Simulation summary

[RPBE] CuAu-ordered In0.5Ga0.5Sb (P-4m2): ΔEf = -0.16 eV atom⁻¹
[PBE] TaCoNiSi2 (I-4m2): calculated energy gap = 0.00 eV
[PBEsol] cubic ScN: Poisson's ratio from the Hill-averaged bulk and shear moduli = 0.191, longitudinal sound velocity vl (polycrystalline) = 9.978 km s⁻¹, vt (polycrystal) = 6.164 km s⁻¹, ΘD (elastic) = 905.2 K [experiment: Debye temperature = 721 K]
[PBEsol] CuTaO3 (R-3c): CBM effective mass = 0.57 m_0
[PBE] VCoSi (F-43m), under uniaxial strain of +2% in the [001] direction (remark: without LO-TO splitting): top zone-centre optical mode = 358 cm⁻¹
[PBE] SrLaAlO4 (I4mm): V/N = 13.0 Å³/atom
[PBEsol] IrO2 (Pa-3), -1% biaxial strain in the (111) plane (remark: without LO-TO splitting): top zone-centre optical mode = 719 cm⁻¹ [experiment: unstrained IrO2 (rutile, P42/mnm): highest zone-centre phonon = 752 cm⁻¹ (A1g, highest of Raman-active modes only, Raman scattering)]
[SevenNet-0 (machine-learned potential)] ordered PbS0.6Te0.4 (I4/mmm): V/N = 30.5 Å³/atom
[PET-MAD-S 1.6 (machine-learned potential)] SnGeSi12 (R3m): V/N = 21.3 Å³/atom
[PBE] ordered Ta0.5Nb0.5Co2 (P-3m1): V/N = 12.7 Å³/atom
[PBE] ordered Sn0.1Ge0.7Si0.2 (R3m), +0.75% isotropic strain within the (0001) plane: elastic strain energy = 0.993 meV per atom, average in-plane stress (σxx + σyy)/2 (tensile > 0) = 1.027 GPa
[PET-OMAD-S (machine-learned potential)] LiRhPdBi (F-43m): softest optical mode frequency at q = 0 (negative if unstable) = 110.5 cm⁻¹
[r²SCAN] La2O2Se (P-3m1), +1% isotropic strain within the (10-10) plane: V/N = 21.0 Å³/atom [experiment: unstrained La2O2Se (P-3m1): volume = 20.44 Å³/atom (diffraction)]
[MACE-MPA-0 (machine-learned potential)] HfWO5 (C2) (remark: without LO-TO splitting): top zone-centre optical mode = 922 cm⁻¹
[PBE] MgCl2 (P42/mnm), -2% isotropic strain within the (001) plane: unit-cell parameter a = 5.894 Å, length of lattice vector c = 3.793 Å, calculated density = 2.400 g cm⁻³, mean NN distance = 2.507 Å, shortest Cl–neighbor distance in the first coordination shell = 2.507 Å, maximum first-shell bond length around chlorine = 2.527 Å [experiment: unstrained MgCl2 (rhombohedral, R-3m): density = 2.32 g/cm³]
[rev-vdW-DF2] 1T-TaSe2 (P-3m1) (remark: doubtful: it includes the strain energy of another functional's geometry): ΔEf = -0.79 eV atom⁻¹